DFT results

Within CHGNet 0.3.0 (machine-learned potential), half-Heusler BiNiMg (at p = 2 GPa) is found to have an atomic volume of 19.9 Å^3/atom.
NbTaNa2O6 (space group P4/mmm, no. 123) was studied in SevenNet-0 (machine-learned potential) (remark: without LO-TO splitting), where its top zone-centre optical mode equals 894 cm⁻¹.
AlGa3As3Sb (space group Cm, no. 8) was studied in HSE06, where its computed energy gap equals 1.18 eV.
Within PBE, Mn10Ga3As3 (space group P-62m) is found to have a ΔHf of -0.07 eV per atom.
gallium antimonide (GaSb) (space group Pm-3m, no. 221) was studied in r2SCAN, where its ΔHf equals 0.27 eV per atom. Measurements on GaSb (F-43m) find a formation enthalpy of -41.9 kJ/mol, or -0.217 eV per atom.
Within PET-OMat-S (machine-learned potential), CrGdGe3 (space group P63/mmc, no. 194) is found to have a minimum optical phonon frequency ω_min at the Γ point (imaginary modes negative) of 50.85 cm⁻¹.
CrSe2O6 (space group P21/c, no. 14) was studied in PBE, where its D_calc equals 3.746 g/cc, its mean distance to the closest neighbouring atom equals 1.762 Å, its unit-cell edge length a equals 5.185 Å, its unit-cell edge length b equals 6.973 Å, its unit-cell edge length c equals 9.092 Å and its conventional unit-cell parameter β equals 124.4 degrees.
FeB-type TiSi (space group Pnma) was studied in PBE, where its unit-cell edge length a equals 6.535 Å, its unit-cell edge length b equals 3.647 Å, its unit-cell edge length c equals 5.006 Å, its D_calc equals 4.229 g/cc, its mean distance to the closest neighbouring atom equals 2.487 Å and its d_min(Si–first shell) equals 2.406 Å. When it is measured, a = 6.55, b = 3.64, c = 4.99 Å (published cell of synthetic TiSi, on the paper's own axes) and the density is 4.21 g/cm³ (X-ray).
Within r2SCAN, BST50 (BaSrTi2O6) (space group Fm-3m, no. 225) (-0.5% uniaxial strain parallel to [110]) is found to have an atomic volume of 12.4 Å^3/atom.
A sheet of Bi2S3 was studied in SevenNet-0 (machine-learned potential) (remark: without LO-TO splitting), where its top zone-centre optical mode equals 245 cm⁻¹.
MgZnO2 (space group P4/mmm) (+1.5% uniaxial strain along [110]) was studied in rigid-ion Morse (force field), where its energy relative to the unstrained structure equals 1.472 meV per atom and its σ_uniaxial (tensile > 0) equals 3.285 GPa.
GeSiO4 (space group Cmmm) (+1.6% biaxial strain in the (001) plane, other dimensions held) was studied in GW (G0W0@PBE), where its computed smallest direct gap equals 4.622 eV.
Within SevenNet-0 (machine-learned potential), Co7Zr4Ge6 (space group Im-3m, no. 229) (+2.4% equibiaxial strain in (111)) is found to have an atomic volume of 14.9 Å^3/atom.
RbNa2NiF5 (space group P4/mbm) was studied in PBE+U, where its ΔHf equals -2.56 eV per atom.
Within PBEsol, silica (SiO2) (space group P42/mnm, no. 136) (at the lattice parameters of GeO2) is found to have a computed smallest direct gap of 2.546 eV.
Within LDA, Mo2WN3 (space group P-6m2, no. 187) (remark: doubtful: it includes the strain energy of another functional's geometry) is found to have a ΔHf of -1.00 eV per atom.
Within PET-OMAD-S (machine-learned potential), Ti2Ta3C3Si2 (space group R3m, no. 160) is found to have an atomic volume of 12.8 Å^3/atom.
Within AM05, TaTiBa2O6 (space group P4/mmm, no. 123) is found to have an atomic volume of 13.1 Å^3/atom.
Within LDA, chalcopyrite copper gallium diselenide (remark: without LO-TO splitting) is found to have a top zone-centre optical mode of 252 cm⁻¹. Experimentally, it has a highest zone-centre phonon of 257 cm⁻¹ (polarised infrared reflectivity).
A two-dimensional structure of Mo2S3Se (at the lattice parameters of Sn2S3Se) was studied in PBEsol (remark: doubtful), where its work function Φ equals 5.37 eV.
Within PBEsol, Sn6SiO8 (space group P63mc) is found to have an atomic volume of 17.9 Å^3/atom. In experiments on it, the volume is 18.77 Å³/atom (diffraction).
Within PBE, LuKSTe (space group R3m, no. 160) (at the lattice parameters of KLaSTe) is found to have a mean distance to the closest neighbouring atom of 3.086 Å and a ⟨d⟩ from the Lu site to its 6 NNs of 2.993 Å.
GeSi2O6 (space group C222, no. 21) ((100) in-plane biaxial strain of +2%, no out-of-plane cell relaxation) was studied in LDA (remark: doubtful), where its hole eff. mass (directional harmonic avg.) equals 2.592 mₑ.
Within r2SCAN+SOC, Ga3Au (space group Fm-3m, no. 225) (remark: doubtful: it includes the strain energy of another functional's geometry) is found to have an energy relative to the Amm2 phase of 85.98 meV per atom.
Li2HOCl (space group Pnma) was studied in PBE0, where its computed energy gap equals 7.71 eV.
sodium hydride (NaH) (space group Fm-3m, no. 225) (+2% equibiaxial strain in (001)) was studied in LDA (remark: without LO-TO splitting), where its top zone-centre optical mode equals 610 cm⁻¹. As measured, unstrained NaH (Fm-3m) has a highest zone-centre phonon of 500.3 cm⁻¹ (powder, zone-centre TO phonon).
Al2B3N3P2 (space group Cm, no. 8) (at p = 15 GPa) was studied in PBE, where its atomic volume equals 9.5 Å^3/atom.
Within r2SCAN, phenacite-type germanium nitride (-1.5% equibiaxial strain in (0001)) is found to have a computed smallest direct gap of 2.963 eV.
Within PBEsol+SOC, MoWS4 (space group P-6m2, no. 187) (-1.2% equibiaxial strain in (0001)) is found to have a computed energy gap of 0.73 eV. Experimentally, unstrained MoWS4 (alloy, P63/mmc) has a band gap of 1.4 eV (photoluminescence at ambient conditions).
Within PBE+D3(BJ), MoZrS4 (space group P-6m2, no. 187) (-0.8% uniaxial strain parallel to [0001]) is found to have an energy relative to the unstrained structure of 0.314 meV per atom and a σ_uniaxial (tensile > 0) of -0.485 GPa.
MoNb5N6 (space group Amm2, no. 38) (-1% uniaxial strain parallel to [010]) was studied in PBE, where its DOS within ~0.4 eV of EF equals 0.218 states/eV per atom, its energy relative to the unstrained structure equals 1.702 meV per atom and its σ_uniaxial (tensile > 0) equals -5.058 GPa.
WTi2N3 (space group Immm, no. 71) was studied in SevenNet-l3i5 (machine-learned potential), where its minimum optical phonon frequency ω_min at the Γ point (imaginary modes negative) equals -114.2 cm⁻¹.